First-principles data

Hf2TaSe6 (P-3m1) / DFT (PBEsol) (remark: doubtful: it includes the strain energy of another functional's geometry) / E_form -1.1 eV per atom
GeBiSbTe4 (I-4m2), external pressure of 1 GPa / PET-OMat-S (machine-learned potential) / atomic volume 32 A^3/atom
NaPbSi (P63/mmc) / PET-MAD-S 1.6 (machine-learned potential) / bulk modulus B_0 39 GPa
TaFe (Cmmm) / DFT (PBEsol) (remark: doubtful) / mean NN distance 2.579 Å / c 3.959 Å
face-centered cubic Li / PBE+D3(BJ) / electronic DOS in a window of about ±0.4 eV centered on the Fermi energy 0.477 states/eV per atom
SnSiO4 (C2), (010) in-plane biaxial strain of +1.2% / PBE+D3(BJ) / m_h* (harmonic average over directions) 4.445 m_e / ⟨σ_∥⟩ (tension positive) 0.722 GPa
Mg2LaNbO6 (C2/m) / AM05 / E_form -2.8 eV per atom
Cs2SiSe3 (C2/m) / GW (G0W0 from PBE) / calculated energy band gap 3.8 eV
Ag2HfMoF12 (Cmmm) / PBE0 (remark: doubtful: the step to a band edge, which was taken from another method's bands, may not hold here) / calculated energy band gap 1.4 eV
ZrWMo2S8 (Pmm2), -1% axial strain in the [100] direction / PBE+D3(BJ) / strain energy 1.158 meV/atom / σ (uniaxial, tension positive) -1.965 GPa
rock-salt YSb, external pressure of 4 GPa / PET-OMAD-S (machine-learned potential) / atomic volume 27 A^3/atom; vs measured: YSb (Fm-3m) at ambient pressure: volume 29.28 Å³/atom (diffraction)
Y3TaO7 (Cmcm) / SevenNet-0 (machine-learned potential) / atomic volume 14 A^3/atom; vs measured: Y3TaO7 (C2221): volume 13.17 Å³/atom (diffraction)